Computed values

* IrPdNi2Si4 (#6): DFT-PBEsol ⟨d⟩ from the Ir site to its 10 NNs 2.590 Å
* NbWS4, sheet, +1% uniaxial strain in its plane, at right angles to a shortest lattice vector: DFT-PBEsol work function 5.97 eV
* full-Heusler TiCo2Sn, -1% [110] uniaxial strain: PET-OMat-S (machine-learned potential) ΔE vs. the undeformed cell 1.036 meV per atom, uniaxial tensile stress (negative in compression) -2.320 GPa
* NaBi2 (Fd-3m): PET-OMat-S (machine-learned potential) V/N 34.7 Å³/atom
* NbRh3 (Pm-3m): RPBE V/N 15.0 Å³/atom [lab value: volume 14.43 Å³/atom (diffraction)]
* Ni6TaGeSi (#174): DFT (LDA) N(E) within ~0.2 eV of EF 0.462 states/eV per atom
* BiGaSe2Te (R3m): PBE+D3 DOS at the Fermi level 0.087 states/eV per atom
* Hf2GeSiO8 (#119), strained +4.5% in shear between [110] and [001]: PET-OMAD-S (machine-learned potential) ΔE vs. the undeformed cell 6.713 meV per atom, shear stress τ 4.296 GPa
* Pt4SiGe3 (Pm), -1.2% biaxial strain in the (001) plane: DFT-PBE V/N 18.3 Å³/atom
* Li2TaNbO6 (#12): PET-OMat-S (machine-learned potential) V/N 12.8 Å³/atom
* TiOF (R-3m), +1% biaxial strain in the (0001) plane: DFT-PBEsol ε⊥ (normal to the (0001) plane) -1.414 %
* Ru2GeSi (#123), under 8 GPa: DFT-PBE a 2.948 Å, unit-cell parameter c 5.936 Å, crystallographic density Dx 9.746 g cm⁻³, avg. NN distance rNN 2.544 Å, ⟨d⟩ from the Ru site to its 13 NNs 2.702 Å
* Eu2CoAg (P4/mmm): PET-OMat-S (machine-learned potential) ΔHf -0.04 eV atom⁻¹
* Zr2TiO6 (#164), under 12 GPa: DFT-PBE a 3.525 Å, unit-cell parameter c 8.469 Å, crystallographic density Dx 5.945 g cm⁻³, avg. NN distance rNN 2.100 Å, shortest Zr–neighbor distance in the first coordination shell 2.150 Å, first-shell Zr bond distance (max.) 2.228 Å
* LiAlSn2O6 (R3), +2.4% biaxial strain in the (0001) plane: DFT-PBE theoretical smallest direct gap 2.395 eV
* Li7Sn2 (Cmmm), +0.5% uniaxial strain along [010]: r2SCAN+rVV10 N(E) within ~0.4 eV of EF 0.145 states/eV per atom, ΔE vs. the undeformed cell 0.065 meV per atom, uniaxial tensile stress (negative in compression) 0.282 GPa
* LiMg2Zn (#225): rSCAN N(E) within ~0.2 eV of EF 0.241 states/eV per atom, average vF 11.42 10⁵ m/s
* orthorhombic perovskite barium metaplumbate, input structure in space group C2/m: vdW-DF ΔHf -1.89 eV atom⁻¹
* Ge2As2Te5 (#164), +1% [11-20] uniaxial strain: optB86b-vdW (remark: doubtful: the k-points may have missed a band edge, or a crossing of bands) theoretical energy gap 0.30 eV
* Mg3ZnS3Se (#6): PBE0 theoretical smallest direct gap 4.450 eV
* fluorite-type Al2Cu, under 10 GPa: DFT-PBEsol V/N 14.4 Å³/atom [lab value: Al2Cu (I4/mcm) at ambient pressure: volume 14.96 Å³/atom (diffraction)]
* TiTa2NbC4 (#65), biaxially strained by +0.8% in the (001) plane: MACE-MPA-0 (machine-learned potential) V/N 11.1 Å³/atom
* CdTiAs2 (R3m): DFT-HSE06 theoretical energy gap 0.78 eV
* AuAg7InSn (#6): DFT (LDA) N(E) within ~0.2 eV of EF 0.310 states/eV per atom
* zinc-blende GaAs (F-43m): DFT-PBEsol V/N 22.7 Å³/atom [lab value: volume 22.59 Å³/atom (diffraction)]
* RbAuC2N2 (#148), biaxially strained by +1.6% in the (0001) plane: DFT-PBE ΔE vs. the undeformed cell 0.164 meV per atom, mean in-plane stress σ∥ (positive = tensile) 0.126 GPa
* Re2S3Te (#156): PBE+D3(BJ) crystallographic density Dx 8.863 g cm⁻³, avg. NN distance rNN 2.445 Å, a 3.226 Å, unit-cell parameter c 12.39 Å, ⟨d⟩ from the Re site to its 6 NNs 2.483 Å
* Co6ZrNiGe5 (#187): PET-OMat-S (machine-learned potential) (remark: without LO-TO splitting) ω_max(Γ) 351 1/cm
* YCl, sheet, -1.2% biaxial strain in its plane: PBEsol+SOC N(E) within ~0.2 eV of EF 1.448 states/eV per atom
* hexagonal La2O3 (P-3m1), +0.5% biaxial strain in the (0001) plane: DFT-PBE min. optical phonon freq. at Γ (imag. as negative) 97.70 1/cm, orientationally averaged electronic relative permittivity εr,∞ 4.761 [lab value: unstrained La2O3 (P-3m1): electronic permittivity 4 (refractive index squared)]
* CdZn5S4Se2 (P3m1), +1.6% uniaxial strain along [1-100]: DFT-PBE CBM effective mass 0.13 m0
* CaSn3O4, nanosheet: DFT-PBE a 4.281 Å, b-axis lattice constant 7.274 Å, avg. NN distance rNN 2.194 Å, vertical height h between the lowest and highest atoms 2.226 Å, shortest O–neighbor distance in the first coordination shell 2.121 Å, first-shell O bond distance (max.) 2.330 Å